First-principles data

We ran HSE06@PBE on CuPt-ordered Ga2PAs and found that its calculated energy band gap is 1.48 eV. As measured, Ga2PAs (alloy, F-43m) has a band gap of 2.0 eV (300 K). When a nanosheet of Sn2ZrSe6 (space group C2/m) (layer number N = 1) is calculated with LDA (remark: doubtful: the gap is so narrow that the bands may be crossed or inverted), the calculated energy band gap is 0.14 eV. When a cubic strontium fluoride(111) slab (space group Fm-3m) (slab thickness = 10.0 Å) is calculated with PBE0@PBE, the calculated energy band gap is 9.19 eV. We ran vdW-DF2 on beta1-ZnNi and found that its calculated energy band gap is 0.00 eV. We ran HSE06 on HfTiO4 (space group P2/c) and found that its calculated energy band gap is 4.43 eV. When HfTiO4 (orthorhombic, Pbcn) is measured, the optical gap is 3.42 eV (film, annealed, indirect allowed transition, XPS Hf:Ti 0.38:0.62, optical absorption). We ran HSE06@PBE on a GeSi2(001) slab (space group C2/m) (22.5-Å-thick slab passivated with hydrogen) and found that its calculated energy band gap is 1.17 eV. When a NiPdSi2(001) slab (space group P21) (slab thickness = 4.6 Å) is calculated with PBE, the calculated energy band gap is 0.00 eV. When a nanosheet of Al3BN4 is calculated with HSE06@PBE, the calculated energy band gap is 4.15 eV.